Within B3LYP, vacancy-ordered double perovskite Cs2PdI6 (at the lattice parameters of Rb2PdI6) is found to have a computed smallest direct gap of 0.869 eV.
Within GFN1-xTB (tight binding), a two-dimensional structure of Mo1 S2 Se6 W3 (biaxial in-plane strain ε = +3%) is found to have a computed smallest direct gap of 1.477 eV.
Within WC, tetragonal hafnium dioxide is found to have a computed smallest direct gap of 4.632 eV. Experimentally, HfO2 (monoclinic, P21/c) has a smallest direct gap of 5.61 eV (powder, 300 K, diffuse reflectance).
Within DFT (PBEsol), Cr1 Fe1 O3 [R3c] (ε_biax = +2% in the (0001) plane) is found to have a computed smallest direct gap of 0.565 eV. In experiments on unstrained Cr1 Fe1 O3 (alloy, R-3c), the band gap is 1.67 eV (diffuse reflectance at room temperature).